Calculated properties

When GaAl2N3 (space group Pnnm) is calculated with HSEsol, the calculated smallest valence-to-conduction band separation at the same k-point is 4.74 eV, the mass per unit volume is 4.30 g/cc and the decomposition energy (negative if stable) is 31 meV/atom. Measurements on GaAl2N3 (alloy, P63mc) find a band gap of 4.87 eV (film, optical transmittance and reflectance). When ZnIn2Te4 (space group I-4) is calculated with HSE06, the calculated smallest valence-to-conduction band separation at the same k-point is 1.73 eV. Experiment gives it a smallest direct gap of 1.87 eV (reflectivity). We ran HSE06 on ScHO (space group F-43m) and found that its calculated smallest valence-to-conduction band separation at the same k-point is 5.01 eV, its mass per unit volume is 3.53 g/cc and its decomposition energy (negative if stable) is 31 meV/atom. We ran HSE06 on NaBa2CoN2 (space group P42/mnm) and found that its calculated smallest valence-to-conduction band separation at the same k-point is 0.99 eV. We ran HSE06 on Y4Si3H4Br4F10 (space group C2/m) and found that its calculated smallest valence-to-conduction band separation at the same k-point is 3.19 eV and its bandgap calculated with spin–orbit coupling (SOC) is 3.05 eV. When Cu3Au3Ta2Se8 (space group C222) is calculated with HSE06, the calculated smallest valence-to-conduction band separation at the same k-point is 2.06 eV, the mass per unit volume is 7.07 g/cc and the decomposition energy (negative if stable) is -1 meV/atom. We ran PBE0 on Lu3Al5O12 (space group Ia-3d) and found that its calculated smallest valence-to-conduction band separation at the same k-point is 7.39 eV, its bandgap calculated with spin–orbit coupling (SOC) is 7.37 eV, its mass per unit volume is 6.71 g/cc and its decomposition energy (negative if stable) is -27 meV/atom. In experiments on it, the band gap is 7.0 eV (garnet) and the density is 6.67 g/cm³ (garnet). When SeOClF (space group Pca21) is calculated with HSE06, the calculated smallest valence-to-conduction band separation at the same k-point is 4.98 eV and the bandgap calculated with spin–orbit coupling (SOC) is 4.85 eV. We ran HSE06 on ZnGeN2 (space group Pmc21) and found that its calculated smallest valence-to-conduction band separation at the same k-point is 2.69 eV and its bandgap calculated with spin–orbit coupling (SOC) is 2.69 eV. Experiment gives ZnGeN2 (Pna21) a band gap of 3.3 eV (approximate value). Experiment gives ZnGeN2 (orthorhombic, Pna21) a band gap of 3.3 eV. We ran HSE06 on CsDyBi2Se5 (space group Pnma) (remark: 4f levels left out) and found that its calculated smallest valence-to-conduction band separation at the same k-point is 2.00 eV. When Cs3Rb6Tl3Re12Te29Se (space group R3) is calculated with HSE06, the calculated smallest valence-to-conduction band separation at the same k-point is 1.80 eV. When V2SiO4 (space group Pmma) is calculated with r²SCAN+U, the calculated smallest valence-to-conduction band separation at the same k-point is 0.28 eV. When Cu3PSe3S (space group Cm) is calculated with HSE06, the calculated smallest valence-to-conduction band separation at the same k-point is 1.26 eV and the bandgap calculated with spin–orbit coupling (SOC) is 1.10 eV. When demicheleite-(I) (BiSI) is calculated with HSE06, the calculated smallest valence-to-conduction band separation at the same k-point is 2.59 eV. In the lab, it shows a smallest direct gap of 1.63 eV (room-temperature photoluminescence peak). When LiAgCdSnSe4 (space group I-4) is calculated with HSE06, the calculated smallest valence-to-conduction band separation at the same k-point is 1.67 eV. We ran r²SCAN+rVV10 on Be9Si3N10 (space group Pm) and found that its calculated smallest valence-to-conduction band separation at the same k-point is 4.70 eV. When KLiHfO3 (space group Cmcm) is calculated with r²SCANh, the calculated smallest valence-to-conduction band separation at the same k-point is 5.85 eV, the mass per unit volume is 5.36 g/cc and the decomposition energy (negative if stable) is 66 meV/atom. We ran HSE06 on Ca6PbN2Se (space group Fm-3m) and found that its calculated smallest valence-to-conduction band separation at the same k-point is 0.93 eV, its mass per unit volume is 4.08 g/cc and its decomposition energy (negative if stable) is -31 meV/atom. We ran HSE06 on Cu2CdGeSe2S2 (space group C2) and found that its calculated smallest valence-to-conduction band separation at the same k-point is 1.27 eV, its mass per unit volume is 5.11 g/cc and its decomposition energy (negative if stable) is 4 meV/atom. We ran HSE06 on MgCdI4 (space group I-4) and found that its calculated smallest valence-to-conduction band separation at the same k-point is 3.80 eV. When HfSnGeS4 (space group Pnma) is calculated with r²SCAN+rVV10, the calculated smallest valence-to-conduction band separation at the same k-point is 1.15 eV. When BaGaSnH (space group R3m) is calculated with r²SCAN, the calculated smallest valence-to-conduction band separation at the same k-point is 0.73 eV. We ran HSE06 on Sn3GeTe4 (space group R3m) and found that its calculated smallest valence-to-conduction band separation at the same k-point is 0.66 eV. When YRhSe2S (space group Pnma) is calculated with HSE06+D3, the calculated smallest valence-to-conduction band separation at the same k-point is 1.35 eV, the bandgap calculated with spin–orbit coupling (SOC) is 1.05 eV, the mass per unit volume is 6.76 g/cc and the decomposition energy (negative if stable) is 23 meV/atom. When Hg2WO4 (space group C2/c) is calculated with HSE06, the calculated smallest valence-to-conduction band separation at the same k-point is 3.46 eV, the bandgap calculated with spin–orbit coupling (SOC) is 3.26 eV, the mass per unit volume is 8.88 g/cc and the decomposition energy (negative if stable) is 10 meV/atom. When KSbS2 (space group C2/c) is calculated with HSE06, the calculated smallest valence-to-conduction band separation at the same k-point is 2.25 eV. As measured, KSbS2 (C2/c) has a band gap of 1.67 eV (polycrystal, 300 K, database entry flagged as not calculated). When ScHSe (space group P-6m2) is calculated with HSE06, the calculated smallest valence-to-conduction band separation at the same k-point is 1.48 eV. We ran HSE06 on Pb7Bi4Te13 (space group P-1) and found that its calculated smallest valence-to-conduction band separation at the same k-point is 1.03 eV. When Ba11InSb2As7 (space group Iba2) is calculated with HSE06, the calculated smallest valence-to-conduction band separation at the same k-point is 1.47 eV. When RuInGa2 (space group P-421m) is calculated with HSE06, the calculated smallest valence-to-conduction band separation at the same k-point is 1.17 eV. We ran HSE06 on Zn3In8Sn3N14 (space group P21) and found that its calculated smallest valence-to-conduction band separation at the same k-point is 0.96 eV. We ran HSE06 on GdB3O6 (space group P-6c2) and found that its calculated smallest valence-to-conduction band separation at the same k-point is 5.89 eV.